BaMg(O2)2 (I41/amd)
functional: r2SCAN meta-GGA
formation energy per atom: -1.65 eV per atom

tetragonal Au2 Bi1 Cs1 (P4/nmm, No. 129)
functional: r2SCAN+rVV10
formation energy per atom: -0.20 eV per atom

tetragonal H4 Rb1 Sc1 (P4/mmm, No. 123)
functional: r2SCAN meta-GGA
average volume per atom: 16.7 Å³/atom

monoclinic In2 Se2 Te1 (Cc, No. 9)
functional: GGA-PBEsol
computed VBM–CBM gap: 0.70 eV

hexagonal La(OH)3 (P63/m)
functional: r2SCAN meta-GGA
maximum phonon frequency ω_max at the Gamma point (no NAC): 3795 cm-1
position of the strongest IR band: 115 cm-1
ratio of strongest-line to total infrared intensity (I_max/I_tot): 44 %
IR intensity of the strongest mode: 1310 km/mol per formula unit
total IR intensity per unit volume: 41.46 km/mol per Å³
experiment: highest zone-centre phonon = 3616 cm⁻¹ (hexagonal, powder, FT-IR)

rhombohedral B3 Bi1 O6 (R3, No. 146)
functional: HSE06, of the electrons alone, at long wavelengths
birefringence: 0.176
refractive index n: 1.705
experiment: B3 Bi1 O6 (C2): refractive index = 1.757 (single crystal, at 1064 nm, least principal value, 298 K)

tetragonal H4 Rh1 Sr2 (I4/mmm, No. 139)
functional: r2SCAN meta-GGA
B0: 42 GPa
shear modulus: 23 GPa
modulus of elasticity in tension: 59 GPa

cubic H3 La1 Rh1 (Pm3̄m, No. 221)
functional: r2SCAN meta-GGA
intrinsic resistivity at 300 K: 18.1 micro-ohm cm